Simulation summary

Crystal & Symmetry & Case & Theory & Remark & Result & measured \\
\hline
AgCuAl2 & Fm-3m & - & GGA-PBE & - & density 6.143 g/cm³; mean distance to the nearest neighbour 2.705 Å; lattice constant a 6.246 Å; mean distance from the Ag site to its 8 nearest neighbours 2.705 Å & - \\
γ-GaSe & R3m & +1.5% biaxial strain in the (0001) plane, other dimensions held & MACE-MPA-0+D3(BJ) (machine-learned potential) & without LO-TO splitting & highest zone-center phonon frequency 284 cm-1 & unstrained GaSe (γ, R3m): highest zone-centre phonon 307.4 cm⁻¹ (single crystal, 298 K, A1 mode, Raman scattering) \\
V$_3$InN$_4$ & No. 221 & - & GGA-PBE & not the ground state & formation energy -0.32 eV/atom & - \\
K$_2$VOF$_5$ & No. 15 & - & PBE+U & - & net magnetic moment 0.00 μB/atom & - \\
SrEu & No. 65 & [010], [001] shear strain component = +1.5% & GGA-PBEsol & - & net magnetic moment 0.00 μB/atom & - \\
Sn2GeSi & P-4m2 & +1% uniaxial strain along [110] & LAK & - & volume 29.6 Å³/atom & - \\
BN & No. 187 & (0001) biaxial strain, ε = -1.6% & DFT-LDA & - & volume 8.4 Å³/atom & unstrained BN (F-43m): volume 5.91 Å³/atom (diffraction) \\
Ta2Nb3N5 & P-6m2 & -2.25% biaxial strain in the (0001) plane, other dimensions held & PET-OMat-S (machine-learned potential) & - & lowest optical phonon at the zone centre (negative if imaginary) 89.50 cm⁻¹ & - \\
YBi$_2$O$_4$Cl & No. 123 & - & MACE-MPA-0 (machine-learned potential) & - & bulk modulus 67 GPa & - \\
cubic CdF$_2$ & - & uniaxial [110] strain of -3% & vdW-DF-C09 & - & calculated smallest direct gap 3.372 eV & unstrained CdF2 (Fm-3m): smallest direct gap 8.7 eV \\
Si$_4$C$_3$Ge & No. 156 & - & r²SCAN+rVV10 & - & density of states within about 0.2 eV of the Fermi level 0.193 states/eV per atom & - \\
NbTi$_3$Se$_8$ & No. 115 & P = 1 GPa & DFT-LDA & - & volume 20.0 Å³/atom & - \\